First-principles data

Within PET-OMAD-S (machine-learned potential), α-Sn is found to have a Vickers hardness predicted by an empirical model of 2.787 GPa, an isotropic aggregate VP of 3.424 km/s, a polycrystalline transverse sound velocity of 1.805 km/s and a ΘD (elastic) of 184.0 K. Experimentally, it has a Debye temperature of 210 K (gray). Experimentally, Sn (I41/amd) has a Vickers hardness of 7 kgf/mm², or 0.069 GPa (microhardness), a longitudinal speed of sound of 3.32 km/s (293 K, isotropic solid) and a transverse speed of sound of 1670 m/s, or 1.67 km/s (298 K, rolled). Within r²SCAN, In [I4/mmm] is found to have a cell volume per atom of 26.3 Å³ per atom. In the lab, it shows a volume of 26.14 Å³/atom (diffraction).